Simulation summary

wurtzite gallium phosphide in P6_3mc was studied in DFT-r2SCAN, where its mean atomic volume equals 20.3 Å^3/atom. Experiment gives GaP (F-43m) a volume of 20.24 Å³/atom (diffraction).

HfHgSe2 in R-3m was studied in SCAN, where its mean atomic volume equals 30.6 Å^3/atom.

Within SevenNet-0 (machine-learned potential), ditungsten nitride in Pnnm is found to have a mean atomic volume of 12.3 Å^3/atom.

Al2In2PAsSb2 in Fmm2 was studied in DFT-r2SCAN, where its mean atomic volume equals 28.0 Å^3/atom.

Within DFT-r2SCAN, Zn3BiClI2 in Pm is found to have a mean atomic volume of 33.0 Å^3/atom.

Within DFT-PBEsol, La2Zn2PSbO2 in P4mm (+3% [100] uniaxial strain) is found to have a mean atomic volume of 19.2 Å^3/atom.

Within GFN1-xTB (tight binding), wurtzite AlAs in P63mc (+1.2% uniaxial strain along [0001]) is found to have a mean atomic volume of 21.8 Å^3/atom. Experiment gives unstrained AlAs (F-43m) a volume of 22.67 Å³/atom (diffraction).

platinum digermanide in Fm-3m was studied in MACE-MPA-0 (machine-learned potential), where its mean atomic volume equals 18.6 Å^3/atom. As measured, PtGe2 (Pnnm) has a volume of 17.39 Å³/atom (diffraction).

Within DFT-HSE06, CaZnCdGaAl in C2 is found to have a mean atomic volume of 21.1 Å^3/atom.

vacancy-ordered double perovskite Cs2TeBr6 in Fm-3m was studied in DFT-PBEsol, where its mean atomic volume equals 35.7 Å^3/atom. Measurements on Cs2TeBr6 (Fm-3m) find a volume of 35.85 Å³/atom (diffraction).

Within PBEsol+D3(BJ), NaLi2SbBr6 in R-3 is found to have a mean atomic volume of 26.2 Å^3/atom.

ordered PbS0.5Te0.5 in R-3m was studied in rMS-RPBEl, where its mean atomic volume equals 30.7 Å^3/atom.

ScIrCoGa in F-43m was studied in DFT-HSE06, where its mean atomic volume equals 14.1 Å^3/atom.

Within DFT-HSE06, TiTa4Mo in C2/m (-0.75% [100] uniaxial strain) is found to have a mean atomic volume of 17.4 Å^3/atom.

Within DFT-PBEsol, CaGe in Cmcm (-3% biaxial strain in the (001) plane) is found to have a mean atomic volume of 23.0 Å^3/atom.

MgZn5S4Se2 in P3m1 ((0001)-plane biaxial strain: -2%) was studied in MACE-MPA-0 (machine-learned potential), where its mean atomic volume equals 21.3 Å^3/atom.

Within MS1, Cs2SrSe2O8 in R-3m is found to have a mean atomic volume of 18.7 Å^3/atom.

Within MACE-MPA-0 (machine-learned potential), PbSn5Se6 in C2/m is found to have a mean atomic volume of 28.1 Å^3/atom.

AuMnS2 in R-3m was studied in DFT-r2SCAN (remark: doubtful: it relaxed to a cell whose proportions differ from the given one's by over 8%), where its mean atomic volume equals 20.1 Å^3/atom.

Ga4P3Sb in Amm2 was studied in GFN1-xTB (tight binding), where its mean atomic volume equals 23.9 Å^3/atom.

Within rSCAN, InAlPAs in Pmm2 ((001)-plane biaxial strain: +1%) is found to have a mean atomic volume of 24.3 Å^3/atom.

Within rVV10, HfWSe2Te2 in P-6m2 is found to have a mean atomic volume of 25.7 Å^3/atom.

Within PET-OMat-S (machine-learned potential), HfCoNiGa in Imm2 is found to have a mean atomic volume of 13.9 Å^3/atom.

Within DFT-r2SCAN, orthorhombic perovskite yttrium indium oxide (at 4.5 GPa) is found to have a mean atomic volume of 12.6 Å^3/atom. In experiments on YInO3 (P63cm) at ambient pressure, the volume is 13.86 Å³/atom (diffraction).

TiHg in P4/nmm was studied in DFT-PBEsol, where its mean atomic volume equals 18.4 Å^3/atom. In the lab, TiHg (P4/mmm) shows a volume of 18.29 Å³/atom (diffraction).

Within DFT-r2SCAN, Mg6TeS4Se in Cm is found to have a mean atomic volume of 24.8 Å^3/atom.

Within DFT (LDA), MgCd7SSe7 in P3m1 is found to have a mean atomic volume of 26.7 Å^3/atom.

ZrSnO4 in Cmmm was studied in PET-MAD-S 1.6+D3(BJ) (machine-learned potential), where its mean atomic volume equals 12.4 Å^3/atom.

ZrV4W in F-43m (at 3 GPa) was studied in DFT-HSE06, where its mean atomic volume equals 14.7 Å^3/atom.

Within OFR2, CuNiP in F-43m is found to have a mean atomic volume of 12.4 Å^3/atom.

Within r2SCAN+rVV10, SbNbO4 in I4_1/a is found to have a mean atomic volume of 12.5 Å^3/atom. Experiment gives SbNbO4 (Pna21) a volume of 13.47 Å³/atom (diffraction).

Within DFT-PBEsol, Sn6SSe3Te2 in Pmm2 is found to have a mean atomic volume of 27.4 Å^3/atom.